First-principles data

DFT-PBEsol gives Ag2HfTi (P21/m) ((4+4) SL) an E_form of -0.11 eV per atom.

DFT (LDA) predicts that C4Cu2KRb (P4/mmm) ((2+2) SL) has a hole conductivity effective mass (directional harmonic mean) of 1.082 m_0.

Measurements on CuInO2 (R-3m) find a volume of 13.60 Å³/atom (diffraction). DFT-HSE06 gives delafossite CuInO2 a V/N of 13.7 A^3/atom.

DFT-r2SCAN predicts that CuBSeS (P-4) (2 + 2 superlattice) has a V/N of 15.4 A^3/atom.

DFT-PBEsol predicts that GeMg2O6Si (C2/m) ((1+1) SL) has a CBM effective mass of 0.35 m_0.

DFT-r2SCAN predicts that Sc8FeRuCo2 (P21212) (2 + 2 superlattice) has a V/N of 18.8 A^3/atom.

DFT-r2SCAN predicts that CuGaTi4Zn6 (P2/m) ((1+1) SL) has an E_form of -0.30 eV per atom.

TASK predicts that Hf2Se3Te3Ti2 (P-1) ((2+2) SL) has a theoretical band gap of 0.00 eV.